Task: estimate the r2SCAN50 result for ordered Si0.25Ge0.75 (No. 160) (+3% biaxial strain in the (0001) plane, other dimensions held).
Answer: theoretical electronic band gap 2.50 eV

Task: estimate the r²SCAN result for BaZnTe2O7 (No. 40) (-3% biaxial strain in the (001) plane).
Answer: theoretical electronic band gap 2.55 eV

Task: estimate the HSE06 result for SnGe4Si (No. 44) (at 4.5 GPa).
Answer: theoretical electronic band gap 0.68 eV

Q: What does PBEsol+DMFT give for rhombohedral LaNiO3?
A: The theoretical electronic band gap is 0.00 eV.
Measurements on it find a band gap of 0 eV (a metal, no gap).

Task: estimate the SCAN result for Zn2GeSiSb2As2 (C2).
Answer: theoretical electronic band gap 0.15 eV

Q: What does B3PW91 give for Bi2CrInO6 (No. 146)?
A: The theoretical electronic band gap is 3.37 eV.

Q: What does HSE06 give for Li3Ti3Ir3SnSi2 (No. 44)?
A: The theoretical electronic band gap is 1.83 eV.

Task: estimate the HSE06 result for Sr3SSe2 (No. 164) (+1% uniaxial strain along [1-100]).
Answer: theoretical electronic band gap 3.13 eV

Task: estimate the HISS result for TiPt2Se6 (No. 164) (at 2 GPa).
Answer: theoretical electronic band gap 0.00 eV

Task: estimate the optB88-vdW result for In2Al5Sb7 (No. 160) (on the lattice of In2Ga5Sb7).
Answer: theoretical electronic band gap 0.77 eV

Q: What does r2SCAN0 give for RbAuS (No. 63)?
A: The theoretical electronic band gap is 3.85 eV.

Q: What does PBEsol+DMFT give for Pt4NiAu (No. 123)?
A: The theoretical electronic band gap is 0.00 eV.

Task: estimate the HSE06 result for Sc2Ga2AlAs5 (I-4m2).
Answer: theoretical electronic band gap 1.49 eV

Q: What does LDA give for SrZnPt2Sn (No. 119)?
A: The theoretical electronic band gap is 0.00 eV.

Q: What does TASK give for InAlPSb (No. 25) (at 3 GPa)?
A: The theoretical electronic band gap is 1.07 eV.

Task: estimate the PBEsol result for SnHgS2 (No. 156).
Answer: theoretical electronic band gap 0.20 eV

Q: What does HSE06 give for W4Mo2C3Si3 (No. 156)?
A: The theoretical electronic band gap is 0.00 eV.

Task: estimate the MS2 result for VTiSiC3 (No. 156) (+2.4% shear strain between [11-20] and [1-100]).
Answer: theoretical electronic band gap 0.00 eV

Q: What does HSE06 give for α-AlH3?
A: The theoretical electronic band gap is 3.66 eV.
In the lab, it shows an optical gap of 3.72 eV (powder, UV-vis diffuse reflectance absorption edge).

Task: estimate the r2SCAN+D4 result for LaAuO2 (No. 166).
Answer: theoretical electronic band gap 2.86 eV

Q: What does HISS give for In2Al2NP3 (Pmm2) (-3% uniaxial strain along [010])?
A: The theoretical electronic band gap is 1.18 eV.

Task: estimate the DD-RSH-CAM result for SrAcGaO4 (I4mm) (on the lattice of SrAcAlO4).
Answer: theoretical electronic band gap 6.13 eV

Task: estimate the PBE0 result for ScGaAlN3 (No. 107) (+1.5% biaxial strain in the (110) plane).
Answer: theoretical electronic band gap 2.77 eV

Q: What does HSE06 give for Lu2AgP2O (No. 12)?
A: The theoretical electronic band gap is 0.34 eV.